When Re4 Se3 Te5 (space group No. 156) is calculated with DFT (PBE), the net spin moment is 0.22 μB/atom.
When Al4 F3 N3 (space group No. 5) (+1% biaxial strain in the (001) plane) is calculated with DFT (PBE), the electron effective mass is 0.34 m_e.
We ran DFT (r2SCAN) on C1 Hf1 N3 Zr3 (space group No. 160) (+1% uniaxial strain along [1-100]) and found that its density of electronic states g(E) within roughly 0.2 eV on either side of the Fermi level is 0.301 states/eV per atom, its E_strain is 1.448 meV/atom and its uniaxial stress (+ tensile, − compressive) is 3.874 GPa.
We ran DFT (PBEsol) on Fe1 Mg1 O2 (space group No. 12) (remark: not the ground state) and found that its average volume per atom is 9.5 A^3/atom.
When GaAlO3 (space group R-3c) is calculated with HSE06@PBE, the calculated E_g is 4.77 eV. When GaAlO3 (alloy, R-3c) is measured, the band gap is 6.45 eV (film, XPS energy-loss onset).
We ran BLYP on Co2 Ni1 Ru2 Si10 (space group No. 8) and found that its density of electronic states g(E) within roughly 0.4 eV on either side of the Fermi level is 0.351 states/eV per atom.
We ran AM05 on Hf2TiSiO8 (space group I-4m2) (+2.4% uniaxial strain along [110], other dimensions held) and found that its E_strain is 4.910 meV/atom and its uniaxial stress (+ tensile, − compressive) is 6.491 GPa.
We ran SevenNet-0 (machine-learned potential) on Al3PSb2 (space group I-4m2) and found that its lowest optical-branch frequency at the BZ center (negative for an imaginary mode) is 58.09 cm^-1.
When Al1 Ga2 P3 (space group No. 119) (+1.5% biaxial strain in the (001) plane, other dimensions held) is calculated with HSE06@PBE, the calculated E_g is 2.22 eV.
When Ge5 N8 Si1 (space group No. 166) (+2% biaxial strain in the (10-10) plane, other dimensions held) is calculated with DFT (PBE), the calculated E_g is 1.81 eV.
We ran PW91+U on MnTa2O6 (space group P42/mnm) (on the lattice of MgTa2O6) and found that its maximum site-projected spin moment is 4.450 μB.
We ran DFT (PBE) on beta-brass (CuZn) and found that its formation energy is -0.08 eV atom⁻¹. Experimentally, it has a formation enthalpy of -23.9 kJ/mol, or -0.124 eV/atom.
We ran DFT (PBE) on Hf4Co2C (space group Fd-3m) and found that its maximum site-projected spin moment is 0.000 μB.
We ran PBE+D3(BJ) on Al2 As1 P1 (space group No. 160) (remark: doubtful: it includes the strain energy of another functional's geometry) and found that its configurational energy (Cm ordering taken as zero) is 4.325 meV/atom.
We ran DFT (LDA) on Hf1 Se1 Te1 (space group No. 156) (at 2 GPa) and found that its DOS(E_F) is 0.287 states/eV per atom and its average Fermi velocity is 4.398 10⁵ m/s.
We ran PET-MAD-S 1.6 (machine-learned potential) on tin disulfide (space group No. 227) and found that its bulk modulus B_0 is 47 GPa. In experiments on SnS2 (berndtite, P-3m1), the bulk modulus is 29 GPa (single crystal, linear P-V fit to 5 GPa, static compression).